Calculations on Na3ScBr6 (P-31c, No. 163) with HSE06 yield a theoretical E_g^dir of 4.87 eV, a theoretical density of 3.20 g cm⁻³ and a formation energy ΔE_cp relative to the most competing phases of 0 meV atom⁻¹.
Calculations on ThBeAsN (R-3m) with HSE06+D3 yield a theoretical E_g^dir of 1.61 eV, a theoretical density of 8.14 g cm⁻³ and a formation energy ΔE_cp relative to the most competing phases of 241 meV atom⁻¹.
With HSE06, we obtain for SrAlH4I (P4/n, No. 85) a theoretical E_g^dir of 5.03 eV.
Calculations on LaTh3N5 (Cm) with HSE06 yield a theoretical E_g^dir of 2.01 eV.
With HSE06, we obtain for chalcopyrite-type CuPN2 a theoretical E_g^dir of 3.66 eV.
With HSE06, we obtain for KLaSiSe4 (P21, No. 4) a theoretical E_g^dir of 3.14 eV.
With HSE06, we obtain for rorisite (calcium fluorochloride) (P4/nmm, No. 129) a theoretical E_g^dir of 7.26 eV.
Calculations on KCuZrTe3 (Cmcm) with HSE06 yield a theoretical E_g^dir of 0.17 eV.
Calculations on cotunnite-type strontium chloride (Pnma, No. 62) with HSE06 yield a theoretical E_g^dir of 6.73 eV. As measured, SrCl2 (Fm-3m) has a band gap of 7.5 eV (Cl K and L2).
Calculations on La3Si6N11 (P4bm, No. 100) with HSE06 yield a theoretical E_g^dir of 4.28 eV.
With HSE06, we obtain for SrSnS3 (Pnma) a theoretical E_g^dir of 1.92 eV.
With HSE06, we obtain for AlSBr (I212121, No. 24) a theoretical E_g^dir of 4.30 eV.
With HSE06, we obtain for CsCd4P3 (P4/mmm, No. 123) a theoretical E_g^dir of 1.20 eV.
Calculations on full-Heusler Ru2TiGe with r²SCAN yield a theoretical E_g^dir of 0.40 eV.
With HSE06, we obtain for CsYS2 (R-3m) a theoretical E_g^dir of 3.71 eV.
With HSE06, we obtain for Al3IrO6 (R3) a theoretical E_g^dir of 4.72 eV.
Calculations on gallium antimonate (P-421m, No. 113) with HSE06 yield a theoretical E_g^dir of 2.64 eV.
With HSE06, we obtain for Si2As2S (Cc, No. 9) a theoretical E_g^dir of 2.21 eV.
With HSE06, we obtain for ThSnF8 (P4bm) a theoretical E_g^dir of 4.18 eV.
Calculations on NiInSbO6 (P312, No. 149) with HSE06 yield a theoretical E_g^dir of 3.06 eV.
Calculations on Na5InO4 (Pmmn) with HSE06 yield a theoretical E_g^dir of 3.31 eV.
Calculations on BeGa2I4 (P21, No. 4) with HSE06 yield a theoretical E_g^dir of 2.97 eV.
Calculations on antiperovskite Ca3SbN with HSE06 yield a theoretical E_g^dir of 1.09 eV.
Calculations on Tl2Zn3S4 (P-4m2, No. 115) with HSE06 yield a theoretical E_g^dir of 1.85 eV.